First-principles data

Ni2TiSn (space group Fm-3m) was studied in vdW-DF2, where its formation enthalpy equals -0.27 eV/atom. In experiments on it, the formation enthalpy is -187 kJ/mol, or -0.485 eV/atom (298 K, direct reaction calorimetry).
Within revPBE+D3, mullite-type PbAlO(BO3) is found to have a formation enthalpy of -2.27 eV/atom.
paraelectric SbSI (space group Pnma, orthorhombic) was studied in HSE06, where its cell parameter a equals 9.001 Å, its cell parameter along the b axis equals 4.087 Å and its c equals 10.752 Å. In experiments on it, a = 8.49, b = 4.16, c = 10.1 Å (diffraction, on the paper's own axes).
Within LAK, orthorhombic IrSi is found to have a cell parameter a of 5.601 Å, a cell parameter along the b axis of 3.201 Å and a c of 6.370 Å. As measured, it has a = 5.558, b = 3.211, c = 6.273 Å (diffraction, on the paper's own axes).
LuCoC2 (space group Amm2) was studied in AM05, where its spin magnetic moment of Co equals 0.00 Bohr magnetons.
Within r2SCAN, HoFeO3 (space group Pnma) is found to have a mean atomic volume of 11.1 Å³ per atom. As measured, HoFeO3 (Pnma) has a volume of 11.22 Å³/atom (diffraction).
Pd(IO3)2 (space group Pbca, orthorhombic) was studied in LDA, where its theoretical band gap Eg equals 1.01 eV.
huntite-type YAl3(BO3)4 was studied in LDA, where its mean atomic volume equals 8.7 Å³ per atom. Experimentally, it has a volume of 9.03 Å³/atom (diffraction).
GdPt (space group Pnma) was studied in PET-OMat (a learned potential that was trained on PBE), at its own relaxed structure and not DFT's, where its mean atomic volume equals 23.1 Å³ per atom. Experiment gives it a volume of 22.25 Å³/atom (diffraction).
La2ZrS5 (lanthanum zirconium sulfide) (space group Pnma, orthorhombic) was studied in HSE06, where its theoretical min. direct gap equals 1.85 eV.
Within rVV10, Os (space group P63/mmc) is found to have a cell parameter a of 2.781 Å and a c of 4.392 Å. In the lab, Os (P63/mmc) shows a = 2.736, c = 4.319 Å (hexagonal, 291 K).
Within HSEsol, WAl4 intermetallic (space group Cm, monoclinic) is found to have a formation enthalpy of -0.19 eV/atom.
Within r2SCAN, K2AgIn3Se6 (potassium silver indium selenide) (space group C2/c, monoclinic) is found to have a theoretical band gap Eg of 1.58 eV.
Within r²SCAN+rVV10, La3CuGeSe7 (space group P63, hexagonal) is found to have a formation enthalpy of -1.65 eV/atom.
Within BLYP, Heusler Cu2NiSn is found to have a mean atomic volume of 15.0 Å³ per atom. Experimentally, Cu2NiSn (Fm-3m) has a volume of 13.26 Å³/atom (diffraction).
Within vdW-DF2, Ba4Ga4SnSe12 (barium gallium tin selenide) (space group P-421c, tetragonal) is found to have a mean atomic volume of 32.4 Å³ per atom. As measured, Ba4Ga4SnSe12 (P-421c) has a volume of 28.69 Å³/atom (153 K, diffraction).